formula; space group; case; method; remark; highest phonon wavenumber at q = 0 (without LO–TO splitting) [cm-1]; measured
ordered Ga0.5Al0.5Sb; P-4m2; -; PBEsol+D3(BJ); without LO-TO splitting; 341; -
Na2CoAlO4; C2/m; -; PET-MAD-S 1.6 (machine-learned potential); without LO-TO splitting; 617; -
Co2AgCu; P-6m2; -; EAM (force field); without LO-TO splitting; 270; -
In3PAsSb; Imm2; -; GGA-PBEsol; without LO-TO splitting; 285; -
K2S; P63/mmc; -; GGA-PBEsol; without LO-TO splitting; 211; -
ordered In0.75Al0.25As; Cm; -; GGA-PBEsol; without LO-TO splitting; 330; -
Hg3S2Se; P-3m1; -; PET-OMAD-S (machine-learned potential); without LO-TO splitting; 215; -
BC8 Si; -; under biaxial strain of +2% in the (001) plane, other dimensions fixed; EDIP (force field); without LO-TO splitting; 570; unstrained Si (Fd-3m): highest zone-centre phonon = 520 cm⁻¹ (Raman scattering)
2H-WS2; P63/mmc; -1.5% isotropic strain within the (0001) plane; r²SCAN+rVV10; without LO-TO splitting; 450; unstrained WS2 (P63/mmc): highest zone-centre phonon = 438.3 cm⁻¹ (powder, 300 K, infrared reflectance)
Cd2SeTe; P-4m2; +2% biaxial strain in the (001) plane; optB88-vdW; without LO-TO splitting; 157; -
HfTaWC3; C2/c; -; PET-MAD-S 1.6 (machine-learned potential); without LO-TO splitting; 678; -
zinc-blende ZnO; -; -; GGA-PBE; without LO-TO splitting; 359; ZnO (P63mc): highest zone-centre phonon = 551.7 cm⁻¹ (single crystal, 10 K, inelastic neutron scattering)
Cu2Co3; P-3m1; -; EAM (force field); without LO-TO splitting; 298; -
Ag2H6SeSO10; P1; -; r²SCAN; without LO-TO splitting; 3490; -
BaHfO2F2; R3m; -; SevenNet-0 (machine-learned potential); without LO-TO splitting; 689; -
NaSb; P4/mmm; fixed NaBi cell; PET-MAD-S 1.6 (machine-learned potential); without LO-TO splitting; 157; -